DFT results

Task: estimate the PBE0 result for cristobalite-type BPO4 (I-4, #82).
Answer: formation energy -2.42 eV per atom

Q: What does PBE give for La10 O1 Se14 (I4_1/acd, #142)?
A: The formation energy is -2.15 eV per atom.

Task: estimate the MS2 result for F4 Mg1 Sr1 (P2_1, #4).
Answer: formation energy -3.71 eV per atom

Q: What does r2SCAN-L give for Cl2 Hg1 (Pnma, #62)?
A: The formation energy is -0.76 eV per atom.
Experimentally, Cl2 Hg1 (Pnma) has a formation enthalpy of -55 kcal/mol (Cl2 Hg1 type, 298 K).

Task: estimate the r2SCAN+D3 result for NaAl11O17 (P63/mmc).
Answer: formation energy -3.25 eV per atom

Task: estimate the B3LYP result for Nb5 Si3 (I4/mcm, #140).
Answer: formation energy -0.63 eV per atom
Experimentally, it has a formation enthalpy of -451.9 kJ/mol, or -0.5855 eV/atom (tetragonal, 298 K).

Q: What does r2SCAN+rVV10, corrected for spin-orbit coupling give for F1 O5 Pb1 Se1 V1 (Pbca, #61)?
A: The formation energy is -1.85 eV per atom.

Q: What does PBE+D3 give for Ce1 P2 S7 Tl2 (P2_1/c, #14) (remark: D3 may have made this false)?
A: The formation energy is -0.78 eV per atom.

Task: estimate the BEEF-vdW, with its ensemble's spread result for cubic Laves phase LuAl2 (Fd-3m).
Answer: formation energy -0.48 eV per atom

Q: What does PBE+D3 give for Bi2 O2 Se1 (I4/mmm, #139)?
A: The formation energy is -1.04 eV per atom.
Experimentally, it has a formation enthalpy of -438 kJ/mol (give or take 0.035, at 298 K, from decomposition pressures).

Q: What does HSEsol give for pyrite-type RuSe2?
A: The formation energy is -0.72 eV per atom.
Measurements on it find a formation enthalpy of -175.3 kJ/mol (298.15 K, weighted average of second- and third-law evaluations, selenium vapour pressure).

Q: What does vdW-DF3-opt2 give for NbFeSb half-Heusler?
A: The formation energy is -0.35 eV per atom.